DFT results

## hexagonal Ni3Mo2Si (P63/mmc), (0001)-oriented surface
DFT (r2SCAN) results
surface energy: 2.85 J/m2

## tetragonal Bi2NiSm (P4/nmm)
DFT (r2SCAN) results
density: 8.60 g/cm³
energy above competing phases: 278 meV/atom
states at Fermi level: 0.39 per eV per atom

## orthorhombic sodium lanthanum titanate (Pmc21)
DFT (r2SCAN) results
volume: 11.6 Å³/atom

## Sn impurity in Ag at 220 °C and −0.8 GPa
DFT-PBEsol results
remark: positive pressure is hydrostatic tension
solute-vacancy binding energy: 0.185 eV
exchange barrier: 0.502 eV
solute's relaxation volume: 4.71 Å³

## C–Si pair in Al18Ga18N36
HSE06 multiphonon capture (equal parabolas, linear coupling) plus radiative capture results
log10 of the hole capture coefficient: -6.52 cm³/s

## monoclinic WNa4O5 (C2/c), element: Na, temperature: 600, vacancies: 2
PET-MAD, by classical dynamics results
remark: an upper limit
log10 of Na's tracer diffusion coefficient (or its upper limit) at 600 K with 2% of its sites empty, in dynamics under a universal potential: -7.83 cm²/s
log10 of Na's ionic conductivity (or its upper limit) at 600 K with 2% of its sites empty, in dynamics under a universal potential: -2.82 S/cm

## trigonal calcium diiodide (P-3m1)
r2SCAN+rVV10 results
density: 4.05 g/cm³
energy above competing phases: -704 meV/atom
cohesive energy: 3.56 eV/atom
expt.: density = 3.96 g/cm³ (hexagonal), cohesive energy = 3.199 eV per atom

## Hf2Tl3C (P-3m1), (0001) surface, another cut
r2SCAN+rVV10 results
surface energy: 0.56 J/m2

## monoclinic YBaI5 (P21/m)
hybrid DFT (HSE06) results
theoretical least direct gap: 3.13 eV

## monoclinic potassium chlorate(V)
hybrid DFT (HSE06) results
theoretical least direct gap: 7.14 eV
expt.: band gap = 8.0 eV (reflection and photoemission yield spectra)

## CuGaSe2 grown at 600 °C (anion share 0.7, Cu share 0.6) with Zn at a doping level of 10^18.5 cm⁻³
r2SCAN results
log10 of the solubility per cm³: 20.96

## GdGaO3 (Pnma)
DFT (r2SCAN) results
largest atomic moment: 6.86 μB
magnetisation: 0.00 T
lead of parallel spins over the best other order: -2 meV per magnetic atom